DFT results

compound, space group, case, functional, remark, electron affinity (EA) [eV], experiment
Sb2AsClBr2, Pmn21, "sheet, 2 layers", PBE+D3(BJ), "doubtful: the cells may differ in a second way, such as a distortion that only some of them made, so their differences needn't come from the stated change", 4.39, -
PVC2, -, nanosheet, HSEsol, -, 6.21, -
monoclinic ordered Ge0.5Si0.5O2, #4, "(001) surface, slab thickness = 21.1 Å", PBEsol, -, 5.42, -
monoclinic SnSSe, #8, "nanosheet, thickness 1 layer", LDA, doubtful, 5.50, -
monoclinic BaSeS3, #11, "(001) surface, slab thickness = 20.4 Å", PBE+D3(BJ), -, 3.72, -
BiI3-type VBr3, -, "nanosheet, thickness 1 layer", HSE06, -, 4.98, -
corundum-type In2O3, -, "(10-11) surface, slab thickness = 9.2 Å", PBE, -, 5.69, In2O3 (Ia-3): electron affinity = 4.3 eV
trigonal In2BAs3, #156, "(11-20) surface, slab thickness = 4.0 Å", PBEsol, -, 3.87, -
In3PAsSb, Imm2, "(010) surface, 8.7 Å film", r2SCAN, -, 3.91, -
monoclinic ordered Sn0.5Ge0.5F2, #4, "nanosheet, 2L", rVV10, -, 2.63, -
AlB2N2P, Imm2, "(100) surface, 6.7 Å film", r2SCAN, -, 4.05, -
zinc-blende GaP, F-43m, "(110) surface, 11.5 Å film", PBEsol, -, 4.31, "electron affinity = 3.74 eV ((110) face, photoemission ionisation energy less the band gap)"
hexagonal ZrSiC2, #186, "(10-10) surface, slab thickness = 8.5 Å", PBEsol, -, 2.95, -
delafossite RhCuO2, -, "(11-20) surface, slab thickness = 9.2 Å", PBEsol, -, 4.59, -
wurtzite ZnS, -, "(11-20) surface, slab thickness = 11.3 Å", revTPSS, -, 3.34, ZnS (phase not stated): electron affinity = 3.82 eV (300 K)
Ge2SSe, -, "neutral Se vacancy in a sheet, 32-atom cell", PBEsol, doubtful, 3.73, -
trigonal YAuS2, #156, "(11-20) surface, slab thickness = 8.8 Å", revPBE, -, 3.44, -
monoclinic ordered Hf0.5Ti0.5O2, #13, "(001) surface, slab thickness = 7.6 Å", PBEsol, -, 3.72, -
Hf2S3Se, -, sheet, r2SCAN, -, 5.06, -
orthorhombic ordered GaP0.4As0.6, #44, "(100) surface, slab thickness = 7.9 Å", r2SCAN+D3(BJ), -, 4.03, -
In2NP, P3m1, "(11-20) surface, 7.8 Å film", PW91, -, 4.55, -
ordered In0.5Al0.5N, -, "(010)-oriented slab, around 12 Å in thickness, indices relative to the ordered structure's axes, outermost In exchanged for Ga", PBE, -, 4.14, -
BN, Fmm2, "sheet, 5 layers", LDA, -, 2.51, "BN (cubic, F-43m): electron affinity = -0.3 eV"
HfZrSe4, -, sheet, PBEsol, -, 5.16, -
HfZrO4, -, "(001) film, about 8 Å thick ({101} on the underlying tetragonal axes), with S for the outermost O", LDA, -, 5.12, -
tetragonal LaBC, #107, "(100) surface, slab thickness = 9.9 Å", r2SCAN, -, 1.69, -
rhombohedral Al4C3, R-3m, "(11-20) surface, 6.6 Å film", B3LYP, -, 2.61, -
tetragonal InKS2, #122, "(110) surface, slab thickness = 10.1 Å", PBE, -, 3.12, -
monoclinic ZnCdSb3I, #9, "(010) surface, slab thickness = 10.0 Å", PBE, -, 4.21, -
rhombohedral Ga2ZnS4, #166, "nanosheet, 2L", r2SCAN+D3(BJ), -, 3.81, -
diamond (C), -, "(110) surface, H-passivated thin film, t = 5.0 Å", PBE+D3(BJ), -, 1.17, -
β-HgCu2I4, -, "(101) surface, slab thickness = 11.1 Å", PBE, -, 4.30, -